Calculated properties

[GGA-PBE] In3SbPAs (space group P3m1): volume = 30.7 Å³/atom
[DFT-LDA] TiZnAs₂S₈ (space group C2, #5) (remark: doubtful: the gap is so narrow that the bands may be inverted): mean electron mass = 1.08 m_e
[SevenNet-l3i5 (machine-learned potential)] AlCuCoMn (110) surface (space group P4mm, #99), 4.2 Å film (remark: not the ground state): surface energy = 1.45 J/m2
[GGA-PBEsol] CuAu-I ordered InGaAs2 (space group P-4m2), Cd substituting for Ga, 1 in 8 (remark: doubtful): substitution energy = 0.81 eV
[RPBE] TaW (space group Cmmm), (010) surface, 4.6 Å film (remark: doubtful: it includes the strain energy of another functional's geometry): surface energy = 2.56 J/m2
[r²SCAN] Mo₅Ta (space group Cmmm, #65), lead incorporated on the molybdenum sublattice (next to 4 Mo and 4 Ta), 5% Pb: density of states within about 0.4 eV of the Fermi level = 0.553 states/eV per atom
[GGA-PBE] B₂NP (space group R3m, #160), neutral vacant boron site (next to 3 N and 1 P), 28-atom cell: mean outward shift of the defect site's first shell of neighbours = 0.237 Å, largest shift of a host atom = 0.400 Å
[EAM (force field)] 4H-copper: volume = 11.8 Å³/atom; vs expt.: Cu (Fm-3m): volume = 11.81 Å³/atom (diffraction)
[PET-OMat-S (machine-learned potential)] AlNi₂Sb (space group Pmm2, #25): lowest optical phonon at the zone centre (negative if imaginary) = 98.12 cm⁻¹
[PET-OMat-S (machine-learned potential)] HgCdCr₁₂Ge₂ (space group Fm3̄, #202): transverse speed of sound in a polycrystal = 2.966 km/s, elastic Debye temperature = 421.3 K
[PET-OMat-S+D3(BJ) (machine-learned potential)] ScCdZnCuS₄ (space group I4̄, #82): energy of formation = -0.98 eV/atom
[r²SCAN] Zn₄MgS₃O₂ (space group Imm2, #44): mean electronic relative permittivity = 4.924, long-wavelength refractive index (mean over directions) = 2.219
[rev-vdW-DF2] ordered SnS₀.₅Se₀.₅ (space group Amm2, #38), two-dimensional crystal, 3 layers (remark: doubtful): electron affinity = 3.93 eV
[GGA-PBE] Al₂NP (101̄0) surface (space group R3̄m, #166), 5.4 Å film: density of states within about 0.2 eV of the Fermi level = 0.239 states/eV per atom
[PET-OMat-S (machine-learned potential)] Al₃In₂P₄As (space group Imm2, #44): shear modulus (Hill average) = 38.65 GPa, Young's modulus (Hill average) = 97.85 GPa
[MACE-MPA-0+D3(BJ) (machine-learned potential)] ordered In₀.₂₅Al₀.₇₅As (space group Cc, #9): volume = 24.0 Å³/atom
[GGA-PBEsol] Sc4InN5 (space group C2/m): bulk modulus = 205 GPa
[GGA-PBEsol] Sr4As2O (space group I4/mmm), Ca substituting for Sr (10-fold site), 1 in 20: lattice constant a = 4.794 Å, lattice constant c = 16.19 Å, mean distance from the doped site to its 2 nearest neighbours = 2.698 Å, change in volume per atom = -0.502 %
[HSE06@PBE] muriate of potash, (110)-oriented film, about 9 Å thick, with Na for the outermost K: theoretical smallest direct gap = 5.444 eV
[PET-OMAD-S (machine-learned potential)] GeSe2O6 (space group P21/c), (010) surface, 7.0 Å film: surface energy = 0.69 J/m2
[GGA-PBEsol] ordered Hf₀.₅Zr₀.₅Si, (001)-oriented film, about 12 Å thick (on the ordered crystal's own axes), with Sc for the outermost Zr: work function = 3.15 eV
[GGA-PBE] Ga₄In₄P₂SbAs₅ (space group Fmm2, #42): energy of formation = -0.25 eV/atom
[rSCAN] PbZnCl₆, two-dimensional crystal: electron affinity = 6.30 eV
[GGA-PBEsol] dimagnesium germanide, (111)-oriented film, about 11 Å thick, with Be for the outermost Mg: ionization energy = 4.92 eV